Compound & Space group & System & experimental value & Functional & Remark & Result \\
\hline
amorphous InGaZnO_x (In/Ga/Zn molar ratio 3/1/2) & - & O atom (bonded to 3 In and 1 Zn; 2.52 Å from the defect) at interstitial H (charge -1; as a hydroxyl; nearest metals Ga at 2.4 Å, In at 2.6 Å, Zn at 2.7 Å, In at 2.7 Å and In at 2.9 Å) & - & HSE06 on r2SCAN geometries & such values missed their lab check; a learned potential made the glass; metals trap two of the electrons, and in HSE06 such forms are almost never as stable as charge +1; includes a lasting rearrangement of the glass & ¹⁷O quadrupolar coupling constant C_Q 3.30 MHz \\
MoOF$_{4}$···SiCl(OSiH$_{3}$)$_{3}$ reactant complex on the gas-phase pathway to MoOClF$_{3}$ + SiF(OSiH$_{3}$)$_{3}$ & - & singlet; second reactant: a molecular model of a chloride; surface modeled: silica & - & ωB97X-D3(BJ) & - & entropy relative to the separated reactants at 298 K and 1 bar -207.5 J/(mol K); d(Mo–O) of the additional bond between the reactants 2.44 Å; bond order (Mayer) of the additional Mo···O bonding interaction between the reactants 0.21; q$_{Hirshfeld}$ (first reactant fragment) -0.02 e \\
Al(CH$_{3}$)* + H* → Al* + CH$_{4}$* on Al/Sc-terminated Al$_{3}$Sc(111) & - & - & - & RPBE//rev-vdW-DF2 & this method puts whole depositions too far uphill & ΔE$_{rxn}$ (species adsorbed separately) 0.21 eV \\
LiPt3B & P-62m & - & a = 9.236, c = 2.768 Å (diffraction) & r2SCAN meta-GGA & - & lattice parameter along the a axis 9.263 Å; lattice parameter c 2.781 Å \\
α-cristobalite SiO2(101) with 4.9 single silanols per nm² & - & reaction O-SiH2(NEt2)* + N2O → O-SiH(NEt2)(OH)* + N2 (oxidant's insertion; following O-H* + SiH2(NEt2)2 → O-SiH2(NEt2)* + HNEt2; the grafted Si is bonded to one O of the surface), 1.63 nm² cell & - & HSE06-D3(BJ)//r2SCAN+rVV10 & not checked against measurements & E$_{a}$ from the adsorbed state 2.24 eV; relative energy of the transition state (zero = separated reactants) 2.01 eV; ΔE‡_rev (adsorbed products) 6.31 eV; max(E$_{j}$ − E$_{i}$) over all states i and later states j of the reaction path, including the desorbed state 2.24 eV \\
the reaction Ti(CH3CH(CH2)CH3)I3* + H* → TiI3* + CH3CH(CH3)CH3* on Al-terminated Al3Ti(110) & - & - & - & harmonic transition-state theory on rev-vdW-DF2 & this method missed its lab check on barriers; the path may rise further; only an estimate, as no saddle converged & log10 of the forward rate constant in s⁻¹ at 200 °C, per site at unit coverages 5.5; log10 of the forward rate constant in s⁻¹ at 300 °C, per site at unit coverages 6.9; log10 of the forward rate constant in s⁻¹ at 400 °C, per site at unit coverages 7.9; log10 of the reverse reaction rate per site in s⁻¹ at unit coverages and 300 °C 0.2 \\
a-Si$_{3}$N$_{4}$ with 4.3 NH$_{2}$/nm² and 4.3 NH/nm² & - & reaction C5HF6O2* + H* → Hhfac at a full inhibitor layer of hexafluoroacetylacetone (enol) (bound by Hhfac + NH2* → C5HO2F6* + NH3; 1.7 per nm²), surface cell area 1.16 nm² & - & transition-state theory on ωB97M-V//r2SCAN+rVV10 & r2SCAN+rVV10 missed its lab check on layers' densities and losses; its edge-sharing tetrahedra may be unusually reactive; one patch of a glass that a learned potential made; the slab has a lower form & Arrhenius activation energy in the forward direction at 250 °C 3.91 eV; log10 of the forward rate constant in s⁻¹ at 250 °C -24.4; decadic logarithm of the reverse reaction rate constant, k in s⁻¹, at 250 °C 8.8; Arrhenius activation energy for desorption of the gaseous product at 250 °C 0.76 eV; log10 of the desorption rate constant of the gaseous product in s⁻¹ at 250 °C 10.2 \\
amorphous HfO$_{2}$ surface with OH at an areal density of 6.7 nm⁻² & - & C atom (bonded to 3 H and N; one of 8 alike) of intact adsorbed Sn(NMe2)4, θ = 0.84 nm⁻² & - & PBEsol ΔSCF on r2SCAN+rVV10 geometries & its lab check passed, but had no case like this; one small patch, and a learned potential made the glass; at best metastable, as a reacted form is lower; a bond of the surface opens & C 1s binding energy (referenced to the vacuum level of the adsorbate-free surface, calibrated to one measured line) 290.39 eV \\
AlN(0001) with 0.75 F per top-layer Al atom & - & surface Al atom (bonded to 3 N and F; 1.9 Å below the adsorbate-free surface's top heavy atom; one of 2 alike) beside reacted SiCl4 (split into Cl3Si (on F) and Cl (on Al)), θ = 1.00 nm⁻² & - & HSE06 ΔSCF on r2SCAN+rVV10 geometries & its lab check passed, but had no case like this; the slab has an unscreened polarization field; the slab's own field lowers the top's lines by roughly 0.55 eV against the substrate's; its calibration, in a metal, may not carry over; other products may be lower & Al 2p3/2 binding energy (referenced to the vacuum level of the adsorbate-free surface, calibrated to one measured line) 80.84 eV \\
gaseous IrO2Cl & - & name: chlorodioxoiridium & - & ωB97M-V without VV10//ωB97X-D3(BJ) & not checked against measurements & rotationally averaged electronic polarisability in the static limit 8.27 Å3 \\
Al$_{2}$O$_{3}$ & - & O primary knock-on atom (PKA), α-Al2O3 structure type, 4 coordinating Al atoms, supercell of 190 atoms at 0 K, momentum imparted along [1 -0.64 -0.36 -0.5], 54° from the vector to a coordinating atom, O atom 2.6 Å ahead lying 0.7 Å off the recoil line & - & r2SCAN molecular dynamics & - & maximum kinetic energy of any atom other than the PKA at a recoil energy of 11.9 eV 2.6 eV; maximum kinetic energy of any atom other than the PKA at a recoil energy of 14.3 eV 3.4 eV; maximum kinetic energy of any atom other than the PKA at a recoil energy of 17.2 eV 4.4 eV; maximum kinetic energy of any atom other than the PKA at a recoil energy of 20.6 eV 4.9 eV; maximum kinetic energy of any atom other than the PKA at a recoil energy of 24.8 eV 4.2 eV; maximum kinetic energy of any atom other than the PKA at a recoil energy of 29.7 eV 5.6 eV \\
RhSi & P2$_{1}$3, no. 198 & vacancy on the Si sublattice & - & RPBE & the same calculation in r2SCAN missed its lab check on diffusion in compounds & diffusion barrier 0.68 eV; diffusion activation energy Q, E$_{f}$ + E$_{m}$, stoichiometric composition at 300 °C 1.70 eV \\
gas-phase reaction SiBr(CH3)3 → Si(CH2)(CH3)2 + HBr & - & - & - & ωB97M(2)//PBE0-D3(BJ) & not checked against measurements & enthalpy of reaction at 298 K 324.3 kJ mol⁻¹ \\
amorphous Hf2Si2O5N2 & - & reaction Si-N + NH3 → Si-NH2 + H-N of one molecule with one Si-N bond, at one 1.69 Å bond picked as typical, with the attacked Si bonded to 2 O and 2 N, and the leaving N to 3 Si at angles of 120° and 151° to the bond, before the molecule comes & - & r2SCAN+rVV10 & a learned potential made the glass & net Bader charge of the silicon atom under attack 3.16 e; net atomic charge of the leaving N from Bader analysis -2.32 e \\
Hf(NMe2)4 adsorbed on bare β-Ga2O3(010) & - & molecular adsorption, coverage 0.73 nm⁻² & - & r2SCAN+rVV10 & partly dissociated, with a bond stretched by over 18%; the surface is metastable, as it has a lower form; a bond of the surface opens & shortest Hf-O bond length between adsorbate and surface 2.05 Å; shortest N-Ga bond length between adsorbate and surface 1.94 Å; largest change in Hf-N bond length on adsorption 0.488 Å; largest change in C-N bond length on adsorption 0.051 Å; largest change in C-H bond length on adsorption -0.018 Å \\
gas-phase dissociation SiMe(NH2)3⁺ → SiMe(NH2)2 + NH2⁺ & - & - & - & ωB97M-V//ωB97X-D3(BJ) & not checked against measurements & energy change on dissociation at 0 K 7.47 eV \\